Compound  Symmetry  Case  Theory  Remark  Result  measured
rhombohedral GeSe  -  freestanding sheet, 2-layer  rev-vdW-DF2  -  calculated band gap 0.97 eV  GeSe (Pnma): band gap = 1.26 eV (nanostructure, 4 layers, diffuse reflectance)
NbS3SeW  P3m1, #156  substitutional tantalum on the tungsten site, 1 out of 4  rev-vdW-DF2  doubtful: it includes the strain energy of another functional's geometry  substitution energy -0.78 eV  -
Ga2AlAsSb2  P3m1  (11-20) surface, 8.5 Å film  r²SCAN  -  calculated smallest direct gap 1.245 eV  -
AgW2  P-3m1, #164  -  LDA  doubtful: it includes the strain energy of another functional's geometry  formation energy 0.56 eV/atom  -
Bi2BrI5  Cm  -  r2SCAN+rVV10  doubtful  hole mass (harmonic mean over directions) 1.154 m_e  -
As3H5O10  P-1, #2  freestanding sheet, 2-layer  rev-vdW-DF2  -  electron effective mass 0.62 m_e  -
Si4TaTi3  Pmmm, #47  -  PET-OMAD-S (machine-learned potential)  -  shear modulus (Hill average) 49.55 GPa; Young's modulus (Hill average) 133.1 GPa; Poisson's ratio (Hill average) 0.343  -
Si5Sn  I-4m2, #119  neutral antisite silicon on the tin sublattice, 30-atom simulation cell  PBE0  -  calculated widest gap near the Fermi level 1.644 eV; calculated gap between filled and empty levels 1.644 eV  -